Calculated properties

crystal; space group; case; functional; remark; magnetic moment per atom [μB/atom]; observed
CaCu3O4; Cmmm; -1.5% uniaxial strain along [010]; r2SCAN; doubtful; 0.12; -
CoCuO4; I41md; -; r2SCAN; -; 0.33; -
Ti4TaCrB4; No. 156; lattice parameters set to Ti4TaCrC4 values; HSE06; -; 0.22; -
CuZnO2; No. 141; -; LDA; -; 0.00; -
AuCu3-type PuAl3; -; -; HSE06; not the ground state; 1.34; -
NaCl-type plutonium arsenide; -; -; HSE06; -; 2.50; saturation moment per atom = 0.175 μB (NaCl type, extrapolated to 0 K)
USb2; P4/nmm; +1% uniaxial strain along [100]; WC; -; 0.00; -
L10 NiFe; -; under +4.5% shear between [001] and [110]; HSE12s; -; 2.00; unstrained Fe0.5Ni0.5 (alloy, Fm-3m): saturation moment per atom = 1.65 μB (magnetisation)
ferrotapiolite (iron(II) tantalate); -; -; r2SCAN; -; 0.44; -
double perovskite strontium nickel tungstate; No. 87; -; PBEsol; -; 0.20; -
Ti5FeZn4; No. 123; -; LDA; -; 0.01; -
HfZrV2Se8; P2/m; at 3 GPa; r²SCAN+D3(BJ); -; 0.19; -
CrCoPt6; No. 99; biaxially strained by +1% in the (001) plane; HSE06; -; 0.00; -
dimanganese nitride; No. 58; biaxially strained by +1% in the (001) plane; WC; -; 1.46; -
Co3Mn2Al2Ni; No. 115; -; WC; -; 1.11; -
Ba2CoCrO5; No. 46; -; PBE+U; -; 0.00; -
Gd3S2F4; No. 139; [001] axis strained by +3%, remaining dimensions unchanged; PBEsol; -; 2.26; -
Mn5CoIn6; Immm; -; HSE06; -; 1.80; -
VFe3; No. 221; -; rSCAN; doubtful; 1.20; -
Ba2UMnO6; No. 225; -; PBEsol+U; -; 0.50; -
TaV5O12; No. 12; -; PBEsol; -; 0.33; -
Ce2PdIn8; P4/mmm; -; r2SCAN; -; 0.18; -
KFeO3; No. 221; -; r2SCAN; -; 0.88; -
Li4IrO4; I4/m; -; BEEF-vdW; not the ground state; 0.33; -